Simulation summary

compound & symmetry & system & method & remark & result & experiment \\
\hline
tantalum niobium phosphide (TaNbP$_{2}$) & Imm2, no. 44 & - & GGA-PBEsol & doubtful & calculated energy separation between the highest filled and lowest empty states 0.072 eV & - \\
barium chromium arsenide (BaCr$_{2}$As$_{2}$) & I4/mmm, no. 139 & - & GGA-PBEsol & not the ground state & density of states N(E) averaged over approximately E$_{F}$ ± 0.2 eV 0.873 states/eV per atom; spin polarisation of the electronic states near the Fermi level 3.67 %; largest on-site spin moment 1.716 μB & ordered moment 1.88 μB (for Cr, at 2 K, by neutron diffraction, on a powder) \\
titanium niobium nitride (Ti$_{2}$NbN$_{3}$) & I4/mmm, no. 139 & (001) slab, t$_{film}$ = 6.4 Å & GGA-PBEsol & - & density of states N(E) averaged over approximately E$_{F}$ ± 0.2 eV 0.351 states/eV per atom & - \\
PtSnS$_{2}$Se$_{2}$ & - & 2D sheet & rev-vdW-DF2 & - & ionization potential 5.6 eV & - \\
strontium silver nickel arsenide (SrAgNiAs$_{2}$) & I$\bar{4}$m2, no. 119 & with +2% equibiaxial strain applied parallel to (001) & GGA-PBE & - & density of states N(E) averaged over approximately E$_{F}$ ± 0.4 eV 0.389 states/eV per atom & - \\
nickel titanium oxide (NiTiO$_{3}$) & R3c, no. 161 & - & optB88-vdW & not the ground state & largest on-site spin moment 1.509 μB & NiTiO3 (ilmenite, R-3): ordered moment 2.25 μB (for Ni) \\
NiCuAl & P3m1 & - & GGA-PBE & - & density of states N(E) averaged over approximately E$_{F}$ ± 0.2 eV 0.534 states/eV per atom; average Fermi velocity 4.899 10⁵ m/s & - \\
antifluorite Mg$_{2}$Ge(111) slab & Fm$\bar{3}$m, no. 225 & t$_{film}$ = 7.3 Å & HSE06+D3(BJ) & - & CBM depth below vacuum 2.5 eV & - \\
Si$_{4}$Sn$_{3}$Ge & P$\bar{4}$3m, no. 215 & - & PET-OMAD-S (machine-learned potential) & - & longitudinal wave velocity of the polycrystalline aggregate 4.856 km s⁻¹; polycrystalline transverse sound velocity 2.693 km s⁻¹; θ$_{D}$^el 303.9 K & - \\
ZnAl2SiO6 & P-3m1 & neutral Al-on-Zn antisite, 40-atom cell, from the pure elements & PBE+D3(BJ) & doubtful & E$_{form}$ -3.2 eV & - \\
2H-MoTe$_{2}$ & - & - & rev-vdW-DF2 & - & average electron effective mass 0.51 m₀ & - \\
iron nickel boride (FeNiB$_{2}$) & Pmc2$_{1}$, no. 26 & (010) slab, t$_{film}$ = 3.9 Å & GGA-PBEsol & - & total magnetic moment per atom 0.5 μB/atom & - \\
cubic CdF$_{2}$(110) slab & - & t$_{film}$ = 21.0 Å & PBE0@PBE & - & calculated smallest direct gap 5.989 eV & bulk CdF2 (Fm-3m): smallest direct gap 8.7 eV \\
Sc$_{2}$Ge$_{2}$Se$_{2}$S$_{3}$ & P3m1, no. 156 & - & LDA (VWN) & - & calculated band-gap energy 0.8 eV & - \\
Ga2TeSe & Cm & sheet, 3 layers & PBE+D3 & doubtful & CBM depth below vacuum 4.1 eV & - \\
Ge$_{3}$N$_{4}$ & I$\bar{4}$3d, no. 220 & neutral H$_{\mathrm{i}}$, 28-atom supercell, Ge-rich conditions & GGA-PBE & - & E$_{form}$ 1.4 eV & - \\
Cd$_{2}$PCl(11$\bar{2}$0) slab & R3m, no. 160 & t$_{film}$ = 8.6 Å & r²SCAN & - & calculated band-gap energy 1.3 eV & - \\
Ni$_{2}$PtPdGe$_{2}$Si$_{2}$ & Pm, no. 6 & - & PET-OMat-S (machine-learned potential) & - & V/N 14 A^3/atom & - \\
α-Ga$_{2}$O$_{3}$(0001) slab & R$\bar{3}$c, no. 167 & t$_{film}$ = 11.2 Å & MACE-MPA-0 (machine-learned potential) & - & surface energy σ 1.0 J/m^2 & - \\
InCuSSe(11$\bar{2}$0) slab & P3m1, no. 156 & t$_{film}$ = 4.0 Å & WC & - & ionization potential 5.2 eV & - \\
lanthanum silver oxide (LaAgO$_{2}$) & P6$_{3}$/mmc, no. 194 & (11$\bar{2}$0) slab, t$_{film}$ = 5.8 Å & GGA-PBE & - & ionization potential 3.9 eV & - \\
tin germanide (SnGe) & C2/m, no. 12 & - & GGA-PBEsol & - & V/N 23 A^3/atom & - \\
LaGa$_{2}$ intermetallic & Imma, no. 74 & (001) slab, t$_{film}$ = 4.2 Å & GGA-PBEsol & - & surface energy σ 1.2 J/m^2 & - \\
Hf$_{2}$SeTe$_{3}$ & P3m1, no. 156 & Sb$_{\mathrm{Te}}$ (site 3 of 3), site fraction 1/12 & rVV10 & - & density of states N(E) averaged over approximately E$_{F}$ ± 0.4 eV 0.412 states/eV per atom & - \\
Cu3Sn & P63/mmc & - & SevenNet-0 (machine-learned potential) & - & ΔE$_{f}$ 0.0 eV/atom & Cu3Sn (phase not stated): formation enthalpy -8 kcal/mol (298 K) \\
zirconium tantalum carbide (Zr$_{4}$TaC$_{5}$) & I4/mmm, no. 139 & (110) slab, t$_{film}$ = 4.6 Å & GGA-PBEsol & - & work function 3.1 eV & - \\
antifluorite Na$_{2}$Te & - & neutral Li$_{\mathrm{i}}$, 24-atom host supercell & GGA-PBE & doubtful & net magnetic moment of the simulation cell (spin only) 0.070 μB; largest on-site spin moment 0.025 μB & - \\
hafnium tin sulfide (HfSnS$_{4}$) & C2/m, no. 12 & 2D sheet, 3 layers thick & rSCAN & - & CBM depth below vacuum 6.4 eV & - \\
CdCu$_{2}$ Laves phase & P6$_{3}$/mmc, no. 194 & - & GGA-PBE & - & unit-cell parameter a 5.078 angstrom; lattice constant c 8.040 angstrom & a = 4.96, c = 7.99 Å (MgZn2 type (C14)) \\
Al$_{2}$SeS & - & neutral V$_{\mathrm{Al}}$ (next to 1 Al and 3 Se) in a sheet, 36-atom host supercell & revPBE+D3(BJ) & - & net magnetic moment of the simulation cell (spin only) 1 μB; largest on-site spin moment 0.100 μB & - \\
GaAl2As3 & Immm & (001) surface, 22.4 Å film & DFT-LDA & - & density of states N(E) averaged over approximately E$_{F}$ ± 0.2 eV 0.476 states/eV per atom & - \\
AlGaNP(11$\bar{2}$0) slab & P3m1, no. 156 & t$_{film}$ = 8.7 Å & r²SCAN & - & ionization potential 5.2 eV & - \\